First-principles data

PET-OMAD-S (machine-learned potential) run on trigonal N5Nb2Ta2Ti (space group P3m1) finished: E_f = -1.43 eV/atom
HSE06 run on monoclinic BiO4Y (space group C2/c) finished: computed band-gap energy = 2.23 eV
HSE06 run on tetragonal Ge2HfTa2Ti (space group I4mm) finished: cell volume per atom = 17.7 Å^3/atom
HSE06 run on orthorhombic Au4HfZn (space group Cmmm) finished: computed band-gap energy = 0.00 eV
PBEsol run on PbRuTeO6 (space group P312), +2% biaxial strain in the (0001) plane finished: cell volume per atom = 14.4 Å^3/atom
PBEsol run on tetragonal Pd8STe (space group P-4), -2.4% isotropic strain within the (001) plane finished: density of states N(E) averaged over approximately EF ± 0.2 eV = 0.448 states/eV per atom, E(ε) − E(0) = 7.694 meV per atom, half-trace of the in-plane stress tensor (compression negative) = -3.164 GPa
HISS+SOC run on orthorhombic Pb2SSe2Zn (space group Imm2) finished: cell volume per atom = 28.2 Å^3/atom
r²SCAN run on monoclinic HfMgO3 (space group C2/m) finished: cell volume per atom = 12.5 Å^3/atom
PET-OMat-S (machine-learned potential) run on orthorhombic Cd3SSeTe (space group Imm2) (remark: without LO-TO splitting) finished: highest phonon wavenumber at q = 0 (without LO–TO splitting) = 232 cm⁻¹
r²SCAN run on cubic InMgRh2 (space group Fm-3m) finished: incompressibility = 155 GPa
r2SCAN+D4 run on B3 BeSe, under 10 GPa finished: relative permittivity εr (electronic contribution, averaged over directions) = 5.732, directionally averaged long-wavelength refractive index = 2.394, signed birefringence (nε − nω) = 0.000; vs expt.: BeSe (F-43m) at ambient pressure: electronic permittivity 6.1
HSE06 run on triclinic Nb5O12TaZr2 (space group P1) finished: computed band-gap energy = 1.91 eV